Calculated properties

According to r2SCAN, RbTlS (space group R3m) has a volume of 34 A^3/atom.

At the PBEsol level, Rb2InBiCl6 (space group R3) shows a volume of 34 A^3/atom.

According to r2SCAN, FeCo2Ge (space group P4/mmm) has a volume of 12 A^3/atom.

At the optB88-vdW level, In4PAs2Sb (space group P-4m2) shows a volume of 30 A^3/atom.

According to PET-OMat-S+D3(BJ) (machine-learned potential), In3B2As5 (space group Imm2) has a volume of 22 A^3/atom.

According to PBEsol+D3, LiHgSeI (space group R3m) has a volume of 29 A^3/atom.

According to PET-OMAD-S (machine-learned potential), B2NP (space group Pmc21) (-3.6% biaxial strain in the (100) plane) has a volume of 8 A^3/atom.

According to r2SCAN+SOC, Si3Sb4 (space group P63/m) has a volume of 32 A^3/atom.

According to SCAN+rVV10, LaYInAl (space group F-43m) has a volume of 27 A^3/atom.

According to PET-OMAD-S (machine-learned potential), Si4GeSn3 (space group Pmm2) (at 2 GPa) has a volume of 24 A^3/atom.

At the N12 level, SrCaAuP (space group F-43m) shows a volume of 24 A^3/atom.

As measured, unstrained AlAs (F-43m) has a volume of 22.67 Å³/atom (diffraction). According to GFN1-xTB (tight binding), zinc-blende AlAs (space group F-43m) (-0.75% biaxial strain in the (001) plane) has a volume of 22 A^3/atom.

At the PET-OMAD-S (machine-learned potential) level, La2Ge2Se (space group R-3m) shows a volume of 25 A^3/atom.

According to MS-B86bl, TiMoHfC3 (space group P3m1) has a volume of 14 A^3/atom.

At the PBEsol+D3 level, SrCaO2 (space group P-4m2) shows a volume of 19 A^3/atom.

At the AM05 level, HfSn2 (space group Cmcm) (-2.25% biaxial strain in the (001) plane) shows a volume of 22 A^3/atom.